In the lab, HfO2 (phase not stated) shows a density of 10.01 g/cm³. DFT-PBEsol gives anatase HfO2 [I41/amd] a density ρ of 8.467 g cm⁻³, a ⟨dNN⟩ of 2.048 Å, a cell parameter a of 3.973 Å and a ⟨dNN⟩ (Hf site, 6-fold coordination) of 2.071 Å.
In the lab, unstrained ZnS (sphalerite, F-43m) shows a density of 4 g/cm³ (natural, 1.18 wt% Fe). DFT-PBE predicts that zinc blende ZnS [F-43m] (-1.2% biaxial strain in the (001) plane) has a density ρ of 4.051 g cm⁻³, a ⟨dNN⟩ of 2.350 Å, a shortest bond length from Zn to its first coordination sphere of 2.350 Å, a largest Zn–ligand distance in the first coordination shell of 2.350 Å and a strain along the (001) plane normal of 1.383 %.
In the lab, PtAl (P213) shows a density of 12.8 g/cm³ (X-ray). DFT (r2SCAN) gives B2 PtAl a density ρ of 12.80 g cm⁻³, a ⟨dNN⟩ of 2.655 Å, a cell parameter a of 3.066 Å and a closest interatomic contact involving platinum of 2.655 Å.
In the lab, NaTaN2 (R-3m) shows a = 3.13, c = 17.013 Å (293 K, powder X-ray diffraction). DFT (r2SCAN) gives NaTaN2 [R-3m] a density ρ of 6.866 g cm⁻³, a ⟨dNN⟩ of 2.127 Å, a cell parameter a of 3.160 Å, a c of 19.46 Å and a ⟨dNN⟩ (Na site, 2-fold coordination) of 2.193 Å.
Experiment gives unstrained ScN (B1, Fm-3m) a density of 4.21 g/cm³. DFT-PBEsol predicts that rock salt scandium nitride (+1.5% biaxial strain in the (001) plane) has a density ρ of 4.280 g cm⁻³, a ⟨dNN⟩ of 2.220 Å, a shortest bond length from N to its first coordination sphere of 2.220 Å, a largest N–ligand distance in the first coordination shell of 2.270 Å and a strain along the (001) plane normal of -0.724 %.
DFT-PBEsol gives HZO [C2] a density ρ of 8.441 g cm⁻³, a ⟨dNN⟩ of 2.055 Å, a cell parameter a of 10.09 Å, a lattice parameter b of 10.09 Å, a c of 7.216 Å and a cell angle beta (conventional cell) of 134.3 deg.
DFT (LDA) gives PtCoNi2Si2 (platinum cobalt nickel silicide) [P3m1] a density ρ of 10.55 g cm⁻³, a ⟨dNN⟩ of 2.341 Å, a cell parameter a of 3.886 Å, a c of 5.146 Å and a ⟨dNN⟩ (Co site, 10-fold coordination) of 2.461 Å.
DFT-PBEsol gives AgLaO2 (silver lanthanum oxide) [R-3m] a density ρ of 6.120 g cm⁻³, a ⟨dNN⟩ of 2.115 Å, a cell parameter a of 3.796 Å, a c of 18.19 Å and a ⟨dNN⟩ (La site, 6-fold coordination) of 2.415 Å.
DFT-PBE predicts that Ga2PSb [P-4m2] has a density ρ of 4.820 g cm⁻³, a ⟨dNN⟩ of 2.496 Å, a cell parameter a of 4.138 Å, a c of 5.878 Å and a ⟨dNN⟩ (Ga site, 4-fold coordination) of 2.541 Å.
DFT-PBE predicts that InOH [Fddd] has a density ρ of 5.915 g cm⁻³, a ⟨dNN⟩ of 2.051 Å, a cell parameter a of 7.534 Å, a lattice parameter b of 7.801 Å, a c of 10.07 Å and a ⟨dNN⟩ (H site, 2-fold coordination) of 1.973 Å.
PBE+D3(BJ) gives vanadium disulfide [R3m] a density ρ of 3.929 g cm⁻³, a ⟨dNN⟩ of 2.337 Å, a cell parameter a of 3.138 Å, a c of 17.11 Å and a ⟨dNN⟩ (V site, 6-fold coordination) of 2.338 Å.
DFT-PBE gives Cu2As2S3TeSe2 [Cm] a density ρ of 4.222 g cm⁻³, a ⟨dNN⟩ of 2.350 Å, a cell parameter a of 10.27 Å, a lattice parameter b of 7.598 Å, a c of 8.195 Å and a cell angle beta (conventional cell) of 125.9 deg.
DFT-PBE gives CdMnTe2 (cadmium manganese telluride) [P4/mmm] (remark: not the ground state) a density ρ of 6.554 g cm⁻³, a ⟨dNN⟩ of 2.982 Å, a cell parameter a of 4.218 Å, a c of 6.018 Å and a closest interatomic contact involving cadmium of 2.982 Å.
DFT (r2SCAN) gives Ga2AsSb [P3m1] a density ρ of 5.409 g cm⁻³, a ⟨dNN⟩ of 2.513 Å, a cell parameter a of 4.162 Å, a c of 6.877 Å and a ⟨dNN⟩ (Ga site, 4-fold coordination) of 2.560 Å.
r2SCAN+D3(BJ) predicts that β-silver aluminate (at 8 GPa) has a density ρ of 5.867 g cm⁻³, a ⟨dNN⟩ of 1.872 Å and a closest interatomic contact involving silver of 2.287 Å.
Measurements on PbZrO3 (Pbam) find a density of 8.3 g/cm³. DFT (r2SCAN) predicts that lead zirconate [I4/m] has a density ρ of 6.652 g cm⁻³, a ⟨dNN⟩ of 2.028 Å, a cell parameter a of 13.18 Å, a c of 3.981 Å and a ⟨dNN⟩ (Zr site, 4-fold coordination) of 2.017 Å.
DFT (r2SCAN) gives A15 Cr3Ir (+0.8% uniaxial strain along [110]) a density ρ of 11.81 g cm⁻³, a ⟨dNN⟩ of 2.368 Å, a shortest bond length from Cr to its first coordination sphere of 2.298 Å, a largest Cr–ligand distance in the first coordination shell of 2.841 Å and a mean lateral strain ε_lat of -0.277 %.
Measurements on HGaO2 (orthorhombic, Pnma) find a density of 5.2 g/cm³. DFT (r2SCAN) predicts that beta-HGaO2 has a density ρ of 5.405 g cm⁻³, a ⟨dNN⟩ of 1.380 Å, a cell parameter a of 2.966 Å, a lattice parameter b of 4.338 Å, a c of 4.906 Å and a ⟨dNN⟩ (Ga site, 6-fold coordination) of 2.005 Å.
DFT-PBE predicts that MoAg intermetallic [Cmmm] has a density ρ of 10.29 g cm⁻³, a ⟨dNN⟩ of 2.661 Å, a cell parameter a of 3.465 Å, a lattice parameter b of 4.039 Å, a c of 4.700 Å and a ⟨dNN⟩ (Mo site, 14-fold coordination) of 2.974 Å.
DFT-PBE gives RhIrAl2 [P4/mmm] a density ρ of 10.65 g cm⁻³, a ⟨dNN⟩ of 2.600 Å, a cell parameter a of 3.008 Å, a c of 6.020 Å and a ⟨dNN⟩ (Ir site, 8-fold coordination) of 2.615 Å.
DFT-PBEsol gives indium arsenate [P3_121] a density ρ of 4.698 g cm⁻³, a ⟨dNN⟩ of 1.774 Å, a cell parameter a of 5.057 Å, a c of 12.15 Å and a ⟨dNN⟩ (In site, 4-fold coordination) of 2.050 Å.
DFT-PBEsol gives TiCuNiAl intermetallic [P4mm] a density ρ of 6.337 g cm⁻³, a ⟨dNN⟩ of 2.519 Å, a cell parameter a of 2.874 Å, a c of 6.254 Å and a ⟨dNN⟩ (Cu site, 8-fold coordination) of 2.606 Å.
DFT-PBE gives MgZnTe2 (magnesium zinc telluride) [Cm] a density ρ of 4.499 g cm⁻³ and a ⟨dNN⟩ of 2.709 Å.
PBE+D3(BJ) predicts that TaMoS2Se2 [P-6m2] has a density ρ of 7.177 g cm⁻³, a ⟨dNN⟩ of 2.501 Å, a cell parameter a of 3.285 Å, a c of 12.35 Å and a ⟨dNN⟩ (Mo site, 6-fold coordination) of 2.432 Å.
DFT-PBEsol predicts that SnHfSi2O8 [P3m1] has a density ρ of 3.010 g cm⁻³, a ⟨dNN⟩ of 1.732 Å, a cell parameter a of 5.528 Å, a c of 10.03 Å and a ⟨dNN⟩ (Hf site, 4-fold coordination) of 1.898 Å.
PBE+D3(BJ) gives WTiSe4 (tungsten titanium selenide) [P-6m2] a density ρ of 7.442 g cm⁻³, a ⟨dNN⟩ of 2.542 Å, a cell parameter a of 3.352 Å, a c of 12.56 Å and a ⟨dNN⟩ (Ti site, 6-fold coordination) of 2.537 Å.
DFT-PBEsol gives Ga2AlAs3 (gallium aluminum arsenide) [Cm] a density ρ of 4.750 g cm⁻³, a ⟨dNN⟩ of 2.454 Å, a cell parameter a of 17.46 Å, a lattice parameter b of 4.012 Å, a c of 8.022 Å and a cell angle beta (conventional cell) of 103.3 deg.
DFT-PBEsol predicts that Ca2ZrSnO6 (calcium zirconium tin oxide) [I4/m] has a density ρ of 5.032 g cm⁻³, a ⟨dNN⟩ of 2.125 Å, a cell parameter a of 5.601 Å, a c of 8.123 Å and a ⟨dNN⟩ (Ca site, 8-fold coordination) of 2.633 Å.
DFT-PBEsol gives KNa2AuO2 (potassium sodium gold oxide) [I4mm] a density ρ of 4.777 g cm⁻³, a ⟨dNN⟩ of 2.196 Å, a cell parameter a of 4.435 Å, a c of 11.10 Å and a ⟨dNN⟩ (Au site, 2-fold coordination) of 1.999 Å.
DFT-PBEsol gives Mg4TiSiO8 [P3m1] a density ρ of 3.282 g cm⁻³, a ⟨dNN⟩ of 1.821 Å, a cell parameter a of 5.976 Å, a c of 4.926 Å and a ⟨dNN⟩ (Ti site, 4-fold coordination) of 1.819 Å.
In experiments on CuO (monoclinic, C2/c), the density is 6.45 g/cm³ (293 K). DFT-PBE predicts that rock salt cupric oxide has a density ρ of 6.899 g cm⁻³, a ⟨dNN⟩ of 2.123 Å, a cell parameter a of 4.247 Å and a ⟨dNN⟩ (Cu site, 6-fold coordination) of 2.123 Å.
PBE+D3(BJ) gives CdPbO2 [P21/m] a density ρ of 7.681 g cm⁻³, a ⟨dNN⟩ of 2.229 Å, a cell parameter a of 5.424 Å, a lattice parameter b of 3.955 Å, a c of 7.119 Å and a cell angle beta (conventional cell) of 95.36 deg.